| formula | symmetry | system | method | calculated band gap [eV] | observed |
|---|---|---|---|---|---|
| Bi2SSeTe | P21/m | - | revPBE+D3(BJ) | 0.23 | - |
| Cd<sub>3</sub>ZnS<sub>2</sub>Se<sub>2</sub> | R3m, rhombohedral | ε<sub>biax</sub> = +3% in the (11-20) plane, all other strains zero | PBEsol | 0.31 | - |
| 6H-SiC | - | relaxed from P63mc polymorph 2 | r2SCANh | 2.99 | band gap = 3.02 eV (6H) |
| BaSi | Cmcm, orthorhombic | ε<sub>biax</sub> = +3% in the (001) plane | PBE | 0.00 | - |
| SnGe<sub>9</sub> | Imm2, orthorhombic | -0.8% [001] uniaxial strain | GFN1-xTB (tight binding) | 0.00 | Ge0.9Sn0.1 (alloy, Fd-3m): smallest direct gap = 0.53 eV (film, 59 nm, 82 K, photovoltage spectroscopy) |
| YGaN<sub>2</sub> | R-3m, rhombohedral | - | r2SCAN | 2.00 | - |
| B<sub>2</sub>Nb<sub>2</sub>SO<sub>7</sub> | Cm, monoclinic | ε<sub>biax</sub> = -3% in the (010) plane | PBEsol | 1.19 | - |
| W<sub>6</sub>PtAg | Pm-3, cubic | - | LAK | 0.00 | - |